| Compound | Space group | System | Theory | Remark | Result | experimental value |
|---|---|---|---|---|---|---|
| MgCdCo4O8 | F-43m | +1.5% biaxial strain in the (110) plane, other dimensions held | PBE | - | average nearest-neighbor distance 1.967 Å; d_min(Mg–first shell) 2.037 Å; maximum distance from Mg to its first-shell neighbors 2.051 Å | - |
| LiFeAs (lithium iron arsenide) | P4/nmm | - | SevenNet-l3i5 (machine-learned potential) | - | V/N 15 Å3/atom | volume 14.94 Å³/atom (100 K, diffraction) |
| ordered Ta₀.₄Nb₀.₆C | Amm2 | - | r2SCAN | - | density of states within about 0.2 eV of the Fermi energy 0.788 states/eV per atom | - |
| HgLi₂I₄ | I-4 | - | MS2 | - | reciprocal of the direction-averaged inverse hole effective mass 0.766 m_e | - |
| cubic CaTiO3 | Pm-3m | at 1.5 GPa | r2SCANh | - | theoretical band-gap energy 3.2 eV | CaTiO3 (Pnma) at ambient pressure: band gap 3.3 eV (powder, diffuse reflectance) |
| In₈SeSTe₆ | Cmm2 | -1.5% [010] uniaxial strain | LDA | - | theoretical band-gap energy 0.0 eV | - |
| BiAsSe4 | Cm | - | PBE | - | V/N 28 Å3/atom | - |
| Cd2AsI | P3m1 | +1.5% shear strain between [0001] and [1-100] | B3PW91 | - | theoretical band-gap energy 0.8 eV | - |
| In₂Ba₃O₆ | I4/mmm | (100) in-plane biaxial strain of -0.8% | PBEsol0 | - | theoretical lowest direct bandgap 3.441 eV | - |
| Sc₂Ge₂Te₅ | P-3m1 | - | rev-vdW-DF2 | - | V/N 29 Å3/atom | - |
| MoTiSi | P-62m | - | SevenNet-0 (machine-learned potential) | without LO-TO splitting | highest-frequency Γ mode without LO–TO splitting 396 cm^-1 | - |
| AlTiGeN | P-6m2 | - | LDA | doubtful: the k-mesh, or the interpolation on it, may be too coarse | density of states within about 0.2 eV of the Fermi energy 0.353 states/eV per atom | - |
| Co₆WTa | P4/mmm | -3.6% [110] uniaxial strain | LAK | doubtful | density of states within about 0.2 eV of the Fermi energy 0.345 states/eV per atom; spin polarization P close to the Fermi level -61.42 %; highest spin moment of any atom 1.054 μ_B | - |
| Ta₂LiKO₆ | R32 | - | SevenNet-l3i5 (machine-learned potential) | - | E_form -2.6 eV/atom | - |
| TiSi₂O₆ | C2/c | - | r2SCAN | - | theoretical band-gap energy 3.9 eV | - |
| Ruddlesden-Popper distrontium titanate | I4/mmm | - | r2SCAN | - | frequency of the lowest Γ-point optical mode (negative values denote imaginary frequencies) 118.3 cm^-1 | - |
| Sc6CdB2Sb | P4/mmm | on the lattice of Sc6InB2Sb | PBE | - | density of states within about 0.2 eV of the Fermi energy 0.765 states/eV per atom | - |
| Zn₃CuO₄ | Cm | - | vdW-DF2 | - | V/N 13 Å3/atom | - |
| Pb₂Cs₂Cl₃IBr₂ | Pmm2 | (001) in-plane biaxial strain of +2% | PBEsol | - | a-axis lattice constant 5.688 Å; b lattice parameter 6.206 Å; c 11.51 Å; mass density 4.387 g/cc; average nearest-neighbor distance 3.085 Å; d_min(Pb–first shell) 2.788 Å | - |
| MoNbS₄ | P-6m2 | +0.5% [11-20] uniaxial strain | PBE+D3(BJ) | - | density of states within about 0.2 eV of the Fermi energy 0.430 states/eV per atom; strain energy per atom 0.201 meV/atom; uniaxial stress σ (positive in tension) 0.908 GPa | - |
| KRbSn2O3 | R-3m | +0.8% biaxial strain in the (0001) plane | LDA | doubtful | ε_∞ (isotropic average) 5.647 | - |
| SnGe | P63/mmc | - | SevenNet-0 (machine-learned potential) | - | V/N 25 Å3/atom | - |
| Al₃Ni₂Pt | Fmm2 | -2.4% [100] uniaxial strain | EAM (force field) | - | strain energy per atom 3.333 meV/atom; uniaxial stress σ (positive in tension) -3.118 GPa | - |
| TaLaMg₂O₆ | C2/m | - | PBEsol | - | E_form -2.9 eV/atom | - |
| WTiO₅ | Amm2 | (001) in-plane biaxial strain of +2.4% | r2SCAN | - | V/N 13 Å3/atom | - |
| Mn₂Mg₂N | P4/mmm | uniaxial [100] strain of +1.5%, laterally clamped | PBE | not the ground state | density of states within about 0.2 eV of the Fermi energy 0.612 states/eV per atom; spin polarization P close to the Fermi level -20.36 %; highest spin moment of any atom 3.623 μ_B | - |
| Ga₂S₂Se | P-3m1 | - | PBE+D3(BJ) | doubtful | average nearest-neighbor distance 2.334 Å; c 9.618 Å; mean distance between the gallium site and the 4 closest atoms 2.352 Å | - |
| normal spinel cobalt gallate | - | - | revPBE | - | net spin moment 0.0 μB per atom | - |
| Al2SeS | P-6m2 | - | PET-OMAD-S+D3(BJ) (machine-learned potential) | - | c44 13.73 GPa | - |
| TiSe2O6 | P21/c | - | PBE | without LO-TO splitting | highest-frequency Γ mode without LO–TO splitting 865 cm^-1 | - |
| orthorhombic tridymite (SiO2) | C2221 | +2% uniaxial strain along [001], other dimensions held | HSE06@PBE | - | theoretical band-gap energy 7.2 eV | unstrained SiO2 (hexagonal, P3121): band gap 8.9 eV (direct) |
| A-lanthanum(III) oxide | - | +1.5% (10-10) biaxial strain, out-of-plane dimension fixed | PBEsol | doubtful | reciprocal of the direction-averaged inverse hole effective mass 1.648 m_e | - |